DFT results

## Ge3N4 (space group I-43d)
r2SCAN+rVV10 results
volume per atom: 11.4 Å3/atom

## Cr2PBr2I (space group Pmm2)
rev-vdW-DF2 results
volume per atom: 24.4 Å3/atom

## CoIn2Ni (space group P4/mmm)
GGA-PBE results
volume per atom: 15.6 Å3/atom

## PdSbI (space group Pca2_1)
PBE+D3(BJ) results
volume per atom: 25.1 Å3/atom

## Sn4ZnSe5 (space group I4/mmm)
r²SCAN results
volume per atom: 26.8 Å3/atom

## RuS2 (space group P6_3/mmc)
DFT-LDA results
volume per atom: 16.5 Å3/atom
measured: RuS2 (Pa-3): volume 14.72 Å³/atom (diffraction)

## CaTiAsBr (space group Pmm2)
GGA-PBEsol results
volume per atom: 22.5 Å3/atom

## Ga2AlP2N (space group P3m1)
PET-OMat-S (machine-learned potential) results
volume per atom: 17.6 Å3/atom